[GGA-PBEsol] HgZnSTe (space group I2_12_12_1): G_VRH = 20.09 GPa, Hill-averaged Young's modulus = 53.74 GPa, νH = 0.337, vL (polycrystal) = 3.485 km/s, S-wave velocity of the polycrystalline material = 1.727 km/s
[r²SCAN] AuAsO4 (space group C2/c): G_VRH = 15.70 GPa, Hill-averaged Young's modulus = 39.77 GPa, νH = 0.267, vL (polycrystal) = 2.855 km/s, S-wave velocity of the polycrystalline material = 1.610 km/s
[rVV10] PdNb2S4Te2 (space group C2/m): B0 = 38 GPa
[PET-OMat-S (machine-learned potential)] Mg3NSb (space group Pm-3m), under 6 GPa: volume = 15.7 Å³/atom
[AM05] Ga2Se2Te (space group I41md), +1% uniaxial strain along [001], other dimensions held: calculated band gap = 1.70 eV
[r²SCAN+D3(BJ)] γ-CuI (space group F-43m), under 2 GPa: calculated minimum vertical band gap = 1.869 eV [measured: CuI (F-43m) at ambient pressure: band gap 3.0 eV]
[DFT-LDA] ScZn2SbO6 (space group R3): calculated minimum vertical band gap = 2.476 eV
[HSE] IrRhCdIn (space group F-43m): calculated band gap = 0.00 eV
[HSE] Ca2CuO4 (space group I4/mmm): B0 = 135 GPa
[GGA-PBEsol] wurtzite ZnTe (space group P63mc): calculated minimum vertical band gap = 1.285 eV [measured: ZnTe (P63mc): band gap 2.3 eV (nanostructure, micro-photoluminescence of single nanowires at room temperature)]
[MS0] Sb6WO12 (space group R-3): volume = 16.5 Å³/atom
[rMS-RPBEl] BaCdOSe (space group P6_3mc), ε_biax = -0.75% in the (0001) plane: total energy per atom referenced to zero strain = 1.058 meV atom⁻¹, mean in-plane stress σ∥ (positive = tensile) = -0.654 GPa
[TASK] CuAgCdSnSe4 (space group I-4): me* = 0.07 m₀
[SevenNet-0 (machine-learned potential)] HfTiN2O (space group I4mm) (remark: without LO-TO splitting): maximum zone-center phonon frequency (no LO-TO splitting) = 707 cm-1
[DFT-LDA] SnGe3Si6 (space group I-4m2), ε_[110] = -2%, uniaxial: volume = 21.2 Å³/atom
[r²SCAN] Cu2InO4 (space group I4_1/a) (remark: without LO-TO splitting): maximum zone-center phonon frequency (no LO-TO splitting) = 659 cm-1
[MS2] KAg2SbCl6 (space group R-3) (remark: doubtful: it includes the strain energy of another functional's geometry): E_f = -0.92 eV/atom
[HSE] Sr3NbSn2O9 (space group P-3m1), keeping the Ba3NbSn2O9 lattice: lowest zone-centre optic mode frequency (negative when imaginary) = -133.9 cm-1
[optB88-vdW] ZrZnInAl (space group Pmmm): volume = 18.7 Å³/atom
[GGA-PBEsol] wurtzite CdSe (space group P63mc): volume = 28.1 Å³/atom [measured: volume 28.05 Å³/atom (diffraction)]
[rVV10] Sn2Sb2Te5 (space group P-3m1): B0 = 37 GPa
[r²SCAN+D3(BJ)-ATM] AlNbO4 (space group F-43m): calculated band gap = 5.48 eV
[r²SCAN+rVV10] W2Ti2Ge3Si5 (space group P4mm): volume = 14.2 Å³/atom
[GGA-PBEsol] zincblende ZnS (space group F-43m), sheared by +4.5% between the [110] and [001] axes: calculated minimum vertical band gap = 1.938 eV [measured: unstrained ZnS (zincblende, F-43m): band gap 3.8 eV (direct)]